{"compound": "monoclinic ordered Ga0.5Al0.5P", "space_group": "Cm", "system": "-0.8% biaxial strain in the (001) plane", "method": "DFT-PBEsol", "a [Å]": 12.69, "unit-cell edge length b [Å]": 3.829, "lattice constant c [Å]": 6.712, "density [g cm⁻³]": 3.278, "average nearest-neighbor distance [Å]": 2.350, "shortest Ga–neighbor distance in the first coordination shell [Å]": 2.346}
{"compound": "orthorhombic Cu3AsP2Cl2", "space_group": "Fmm2", "system": "at 3 GPa", "method": "DFT-PBE", "a [Å]": 6.449, "unit-cell edge length b [Å]": 7.965, "lattice constant c [Å]": 12.16, "density [g cm⁻³]": 4.236, "average nearest-neighbor distance [Å]": 2.274}
{"compound": "monoclinic Sb4S4BrI3", "space_group": "Pm", "system": "-0.5% uniaxial strain along [001]", "method": "PBE+D3(BJ)", "a [Å]": 8.397, "unit-cell edge length b [Å]": 4.031, "lattice constant c [Å]": 9.967, "density [g cm⁻³]": 5.296, "average nearest-neighbor distance [Å]": 2.696, "shortest S–neighbor distance in the first coordination shell [Å]": 2.504}
{"compound": "Ni3Cu3Sn2", "space_group": "R3m", "system": "at 5 GPa", "method": "DFT-PBEsol", "a [Å]": 4.153, "lattice constant c [Å]": 20.40, "density [g cm⁻³]": 9.875, "average nearest-neighbor distance [Å]": 2.533, "shortest Ni–neighbor distance in the first coordination shell [Å]": 2.526, "maximum first-shell bond length around nickel [Å]": 2.571}
{"compound": "rhombohedral CdMnSSe", "space_group": "R3m", "method": "DFT-PBEsol", "remark": "not the ground state", "a [Å]": 3.793, "lattice constant c [Å]": 18.73, "density [g cm⁻³]": 5.945, "average nearest-neighbor distance [Å]": 2.637}
{"compound": "orthorhombic Dy2Mn4Ni13Si9", "space_group": "Fmmm", "method": "DFT-PBE", "a [Å]": 10.88, "unit-cell edge length b [Å]": 11.21, "lattice constant c [Å]": 11.57}
{"compound": "trigonal ScAlBN3", "space_group": "P-3m1", "method": "DFT-r2SCAN", "a [Å]": 3.524, "lattice constant c [Å]": 11.52, "density [g cm⁻³]": 3.344, "average nearest-neighbor distance [Å]": 1.749}
{"compound": "orthorhombic In2NP", "space_group": "Pmn21", "method": "DFT-PBEsol", "a [Å]": 3.793, "unit-cell edge length b [Å]": 6.752, "lattice constant c [Å]": 6.191, "density [g cm⁻³]": 5.751, "average nearest-neighbor distance [Å]": 2.258}
{"compound": "w-BN", "system": "+1.6% biaxial strain in the (11-20) plane", "method": "DFT-PBEsol", "a [Å]": 2.571, "lattice constant c [Å]": 4.273, "density [g cm⁻³]": 3.402, "average nearest-neighbor distance [Å]": 1.566, "shortest N–neighbor distance in the first coordination shell [Å]": 1.566, "maximum first-shell bond length around nitrogen [Å]": 1.601, "lab value": "unstrained BN (wurtzite, P63mc): a = 2.553, c = 4.228 Å (XRD), density 3.48 g/cm³ (300 K)"}
{"compound": "GeSb2Te4", "space_group": "R3m", "system": "+1.5% uniaxial strain along [1-100]", "method": "rev-vdW-DF2", "a [Å]": 4.323, "lattice constant c [Å]": 40.99, "density [g cm⁻³]": 6.261, "average nearest-neighbor distance [Å]": 2.994, "shortest Te–neighbor distance in the first coordination shell [Å]": 2.853, "maximum first-shell bond length around tellurium [Å]": 3.259, "lab value": "unstrained GeSb2Te4 (stable, layered, R-3m): density 6.467 g/cm³ (calculated from lattice parameters)"}
{"compound": "tetragonal WSi2", "method": "DFT-PBEsol", "a [Å]": 3.204, "lattice constant c [Å]": 7.820, "density [g cm⁻³]": 9.930, "average nearest-neighbor distance [Å]": 2.596, "shortest W–neighbor distance in the first coordination shell [Å]": 2.609, "maximum first-shell bond length around tungsten [Å]": 2.615, "lab value": "a = 3.2, c = 7.81 Å (C11b), density 9.8 g/cm³"}
{"compound": "monoclinic Pr2Mn17C2", "space_group": "C2/m", "method": "DFT-PBE", "a [Å]": 9.626, "unit-cell edge length b [Å]": 8.740, "lattice constant c [Å]": 6.472, "angle between the a and c axes of the conventional cell [deg]": 98.30}
{"compound": "wurtzite InN", "space_group": "P63mc", "system": "-2.25% biaxial strain in the (11-20) plane", "method": "DFT-PBEsol", "a [Å]": 3.499, "lattice constant c [Å]": 5.588, "density [g cm⁻³]": 7.066, "average nearest-neighbor distance [Å]": 2.141, "shortest In–neighbor distance in the first coordination shell [Å]": 2.141, "maximum first-shell bond length around indium [Å]": 2.148, "lab value": "unstrained InN (P63mc): density 6.81 g/cm³ (298 K); unstrained InN (hexagonal, P63mc): a = 3.54, c = 5.704 Å"}
{"compound": "PdAu", "space_group": "R-3m", "method": "DFT-PBEsol", "a [Å]": 2.817, "lattice constant c [Å]": 13.73, "density [g cm⁻³]": 16.02, "average nearest-neighbor distance [Å]": 2.807, "shortest Au–neighbor distance in the first coordination shell [Å]": 2.807, "maximum first-shell bond length around gold [Å]": 2.817}
{"compound": "Cd2Zr2P3Cl3", "space_group": "C2/m", "system": "+2% uniaxial strain along [001]", "method": "PBE+D3(BJ)", "a [Å]": 17.59, "unit-cell edge length b [Å]": 3.730, "lattice constant c [Å]": 6.898, "density [g cm⁻³]": 4.474, "average nearest-neighbor distance [Å]": 2.582, "shortest P–neighbor distance in the first coordination shell [Å]": 2.487}
{"compound": "HfMoN2", "space_group": "P-3m1", "system": "-4.5% biaxial strain in the (0001) plane", "method": "DFT-PBE", "a [Å]": 2.827, "lattice constant c [Å]": 5.926, "density [g cm⁻³]": 12.24, "average nearest-neighbor distance [Å]": 2.186, "shortest Hf–neighbor distance in the first coordination shell [Å]": 2.243, "maximum first-shell bond length around hafnium [Å]": 2.243}
{"compound": "monoclinic ZnCdSSe", "space_group": "Pm", "system": "+1% uniaxial strain along [010]", "method": "DFT-r2SCAN", "a [Å]": 7.070, "unit-cell edge length b [Å]": 4.093, "lattice constant c [Å]": 7.078, "density [g cm⁻³]": 4.985, "average nearest-neighbor distance [Å]": 2.434, "shortest Cd–neighbor distance in the first coordination shell [Å]": 2.534}
{"compound": "monoclinic ZrO2", "space_group": "P21/c", "system": "-0.75% biaxial strain in the (010) plane", "method": "DFT (LDA)", "a [Å]": 5.024, "unit-cell edge length b [Å]": 5.188, "lattice constant c [Å]": 5.186, "density [g cm⁻³]": 6.139, "average nearest-neighbor distance [Å]": 2.055, "shortest Zr–neighbor distance in the first coordination shell [Å]": 2.024, "lab value": "ZrO2 (P21/c): a = 5.147, b = 5.204, c = 5.313 Å (X-ray powder diffraction, on the paper's own axes); unstrained ZrO2 (baddeleyite, P21/c): density 5.85 g/cm³"}
{"compound": "monoclinic SbNbCl8", "space_group": "C2/m", "method": "PBE+D3(BJ)", "a [Å]": 11.15, "unit-cell edge length b [Å]": 5.094, "lattice constant c [Å]": 10.56, "density [g cm⁻³]": 3.103, "average nearest-neighbor distance [Å]": 2.415, "angle between the a and c axes of the conventional cell [deg]": 117.3}
{"compound": "rhombohedral Na2BiSbO6", "space_group": "R3", "system": "+2% biaxial strain in the (0001) plane", "method": "DFT-PBE", "a [Å]": 5.644, "lattice constant c [Å]": 16.07, "density [g cm⁻³]": 5.311, "average nearest-neighbor distance [Å]": 2.127, "shortest Bi–neighbor distance in the first coordination shell [Å]": 2.155, "maximum first-shell bond length around bismuth [Å]": 2.188}
{"compound": "Cs2AgBiCl6 double perovskite", "space_group": "Fm-3m", "system": "-3.6% biaxial strain in the (111) plane", "method": "DFT-r2SCAN", "a [Å]": 10.71, "density [g cm⁻³]": 4.322, "average nearest-neighbor distance [Å]": 2.869, "shortest Cl–neighbor distance in the first coordination shell [Å]": 2.662, "maximum first-shell bond length around chlorine [Å]": 2.692, "strain perpendicular to the (111) plane [%]": 4.260, "lab value": "unstrained Cs2AgBiCl6 (Fm-3m): a = 10.751 Å (single crystal, 293 K, single-crystal X-ray diffraction)"}